Computed values

Cs2NaYH3F3 (R3m) was studied in r2SCAN meta-GGA, where its formation enthalpy equals -2.0 eV atom⁻¹.
Within HSE06 hybrid DFT, LiGdMgN2 (P2/m, #10) is found to have a calculated E_g (direct) of 2.37 eV and a calculated fundamental gap including spin–orbit effects of 2.16 eV.
Within r2SCAN meta-GGA, A15 Mo3Os is found to have a cell volume per atom of 15 Å^3/atom. Experimentally, Mo3Os (Pm-3n) has a volume of 15.33 Å³/atom (diffraction).
Within HSEsol, ZrTa2O7 (C2/c, #15) is found to have a magnetic moment of 0.0 μB/atom.
ScAsO4 (scandium orthoarsenate) (P2_1/c, #14) was studied in r²SCAN+rVV10, where its electron effective mass m* equals 0.57 m_0.
ordered Ca2Sb0.5As0.5 (I4mm, #107) was studied in r²SCAN+rVV10, where its formation enthalpy equals -1.1 eV atom⁻¹.
Within r2SCAN meta-GGA, BiInTeO6 (P-31c) is found to have a formation enthalpy of -1.4 eV atom⁻¹.
DyPdSb (Pnma) was studied in r2SCAN meta-GGA, where its cell volume per atom equals 22 Å^3/atom.
Within r²SCAN+rVV10, Ca2SnTe3 (P-3m1, #164) is found to have a rigidity modulus of 27 GPa and a modulus of elasticity in tension of 66 GPa.
Na3Er4Pd24AuO32 (Im-3) was studied in r2SCAN meta-GGA, where its cell volume per atom equals 12 Å^3/atom.
Within r²SCAN+rVV10, the (211) surface of CaB6 (Pm-3m) is found to have an E_vac − E_F of 4.2 eV. As measured, CaB6 (Pm-3m) has a work function of 2.9 eV (thermionic emission).
ZrIr (001) (Pnma, #62) was studied in r2SCAN meta-GGA, where its E_surf equals 1.9 J/m2.
Within HSEsol, Ag8CuMg15Ga7SnS32 (P1, #1) is found to have a calculated bandgap energy of 2.1 eV.
The (110) surface of HfTiW4 (F-43m) was studied in r2SCAN meta-GGA, where its E_surf equals 3.2 J/m2.
Within r2SCAN meta-GGA, Mn2Rh2Sb (P-4m2, #115) is found to have a rigidity modulus of 38 GPa and a modulus of elasticity in tension of 104 GPa.
Within r2SCAN meta-GGA, FeCo5 (Cmmm, #65) is found to have a formation enthalpy of -0.1 eV atom⁻¹.
Within r2SCAN meta-GGA, MnPtSi (Pnma, #62) is found to have a density ρ of 10.62 g/cc, an energy above the convex hull of competing phases of -65 meV atom⁻¹, a cohesive energy E_c of 5.19 eV atom⁻¹ and a DOS at the Fermi level of 0.40 per eV per atom.
Ca3PbTi4O12 (R-3, #148) was studied in r2SCAN meta-GGA, where its magnetic moment equals 0.0 μB/atom.
Within r²SCAN+U, Sr7Cu16CdO24 (P2/m, #10) is found to have a cell volume per atom of 13 Å^3/atom.
Within r2SCAN meta-GGA, CaF2-type cobalt disilicide is found to have a rigidity modulus of 80 GPa and a modulus of elasticity in tension of 212 GPa. Measurements on it find a Young's modulus of 160 GPa.
Zn2Al (11-20) (P-3m1, #164) was studied in r2SCAN meta-GGA, where its E_vac − E_F equals 4.2 eV.
Fe5Pd3 (100) (C2/m, #12) was studied in r2SCAN meta-GGA, where its E_vac − E_F equals 4.5 eV.
Sr3Zn3Ge4O14 (P1, #1) was studied in MS2, where its calculated bandgap energy equals 2.8 eV.
Within r2SCAN meta-GGA, Ti4Ni3Pd9 (P63/mmc) is found to have a cell volume per atom of 14 Å^3/atom.